rhombohedral BaSiH6 (R-3m) | DFT (r2SCAN) | distance to the next valence band: 1.04 eV
BaSr2Zn4 (Immm) | DFT (r2SCAN) | volume: 30.1 Å³/atom
monoclinic Sn2Ti3Mn3O16 (Cm) | r2SCAN+U shifted to the HSE06 gap | refractive index at 589 nm (at 3° from c): 2.19 | refractive index at 589 nm (nearly perpendicular to the bc plane): 2.38 | refractive index at 589 nm (along b): 2.40
SrLaTe2 (P-3m1) | r2SCAN+rVV10 | elastic constant (C11): 77.1 GPa | elastic constant (C12): 25.7 GPa | elastic constant (C13): 37.3 GPa | elastic constant (C33): 67.5 GPa | elastic constant (C44): 40.0 GPa | elastic constant (C14): 18.9 GPa
orthorhombic Ni2GeTe (Pmmn) | DFT (r2SCAN) | states at the Fermi level: 0.48 per eV per atom
orthorhombic Pb3K5As3 (Pnma) | r2SCAN+rVV10 | band centre from the valence band top (filled shells, As 4s): -9.53 eV | electrons per atom (filled shells, As 4p): 4.1 | band centre from the valence band top (filled shells, As 4p): -1.36 eV
cubic AgCuMgSc (F-43m) | DFT (r2SCAN) (remark: metallic, and in good metals electrons carry most of the heat) | bulk over shear modulus: 2.36 | longitudinal sound speed: 4.80 km/s | transverse sound speed: 2.50 km/s | mean sound speed: 2.79 km/s | Debye temperature: 320 K | minimum lattice thermal conductivity: 0.81 W/(m K)
rhombohedral Ce4Si3S12 (R3c) | DFT (r2SCAN) | volume: 22.7 Å³/atom; vs experiment: volume 22.33 Å³/atom (diffraction)